Task: estimate the Stillinger-Weber (force field) result for CdTe (uniaxial strain ε = -1.6% along [001]).
Answer: average volume per atom 34.2 A^3/atom
Experimentally, unstrained CdTe (F-43m) has a volume of 34.01 Å³/atom (diffraction).

Q: What does DFT-r2SCAN give for Cd3Zr (space group Pm-3m, cubic)?
A: The average volume per atom is 21.1 A^3/atom.
When Cd3Zr (P4/mmm) is measured, the volume is 20.99 Å³/atom (diffraction).

Task: estimate the DFT-PBEsol result for Ti2SrBaO6 (space group P4mm, tetragonal) ((001) biaxial strain, ε = -1.5%).
Answer: average volume per atom 12.1 A^3/atom

Task: estimate the PBE+D3(BJ) result for PtSnS4 (space group P2/m, monoclinic).
Answer: average volume per atom 20.0 A^3/atom

Q: What does DFT (LDA) give for L12 Fe3Ge?
A: The average volume per atom is 11.1 A^3/atom.
Experimentally, Fe3Ge (P63/mmc) has a volume of 12.21 Å³/atom (diffraction).

Q: What does PBE+D3(BJ) give for ReW3S2Se6 (space group Pm, monoclinic) ((001) biaxial strain, ε = +1%)?
A: The average volume per atom is 19.3 A^3/atom.

Task: estimate the DFT-PBE result for AlSn5Li6 (space group P3m1, trigonal).
Answer: average volume per atom 20.5 A^3/atom

Q: What does DFT-r2SCAN give for Sn8AuPd (space group C222, orthorhombic) ((001) biaxial strain, ε = +2%)?
A: The average volume per atom is 25.2 A^3/atom.